DFT results

## palladium platinum iodide PdPtI4 (space group Pc)
MACE-MPA-0 (machine-learned potential) results
bulk modulus: 9 GPa

## PtNi3Si8 (space group P4/mmm)
SevenNet-l3i5 (machine-learned potential) results
bulk modulus: 164 GPa

## fluorite-type NiSi2
GGA-PBE results
bulk modulus: 145 GPa

## lithium indium titanium oxide LiInTi2O6 (space group R3)
SevenNet-0 (machine-learned potential) results
bulk modulus: 121 GPa

## AlIn2GaO6 (space group R3)
GGA-PBE results
bulk modulus: 163 GPa

## ordered W0.5Mo0.5SSe (space group P-6m2)
PET-OMat-S+D3(BJ) (machine-learned potential) results
bulk modulus: 59 GPa

## beta-Si2W
GGA-PBEsol results
bulk modulus: 232 GPa
experiment: Si2W (I4/mmm): bulk modulus 222 GPa

## GeO8Zr3 (space group C2/m)
GGA-PBE results
bulk modulus: 193 GPa

## rubidium sodium chromium fluoride Rb2NaCrF6 (space group Fm-3m)
GGA-PBE results
bulk modulus: 40 GPa

## epsilon-NTa (space group P-62m)
LDA results
bulk modulus: 346 GPa
experiment: bulk modulus 288 GPa (powder, synchrotron X-ray diffraction in a diamond anvil cell)

## rock salt OZn
PBEsol+D3 results
bulk modulus: 205 GPa
experiment: bulk modulus 194 GPa (powder, 300 K, high-pressure X-ray diffraction)

## LaEuAl8 intermetallic (space group Cmmm)
PET-OMat-S (machine-learned potential) results
bulk modulus: 64 GPa

## barium mercury iron sulfide Ba2HgFeS4 (space group P4/mmm)
GGA-PBEsol results
bulk modulus: 38 GPa

## lanthanum indium boride La3InB (space group Pm-3m), using the La3InC cell parameters
GGA-PBEsol results
bulk modulus: 59 GPa

## lead titanium tin oxide PbTi2SnO6 (space group Fm-3m)
MACE-MPA-0 (machine-learned potential) results
bulk modulus: 183 GPa

## MoSn2 intermetallic (space group I4/mmm)
MACE-MPA-0 (machine-learned potential) results
bulk modulus: 100 GPa

## In3GaP4 (space group P-43m)
PET-OMAD-S (machine-learned potential) results
bulk modulus: 67 GPa

## CsYV2O6 (space group P4/mmm)
PET-OMat-S (machine-learned potential) results
bulk modulus: 161 GPa

## GeO4Zr (space group I-4m2)
rigid-ion Morse (force field) results
remark: doubtful: it relaxed to a cell whose proportions differ from the given one's by over 8%
bulk modulus: 217 GPa
experiment: GeO4Zr (I41/a): bulk modulus 238 GPa (high-pressure angle-dispersive powder X-ray diffraction)

## ordered In0.6Al0.2Ga0.2P (space group Cm)
MACE-MPA-0 (machine-learned potential) results
bulk modulus: 78 GPa

## Al2NP (space group P-4m2)
GGA-PBEsol results
bulk modulus: 125 GPa

## wurtzite AlSb
r²SCAN results
bulk modulus: 56 GPa
experiment: AlSb (F-43m): bulk modulus 59.2 GPa

## h-ScN (space group P63/mmc)
LDA results
bulk modulus: 182 GPa
experiment: ScN (Fm-3m): bulk modulus 221 GPa (powder, synchrotron XRD in a diamond anvil cell to 53.9 GPa)

## B1 CNb
LDA results
bulk modulus: 337 GPa
experiment: bulk modulus 300 GPa (room-temperature experiment of Brown et al. 1966)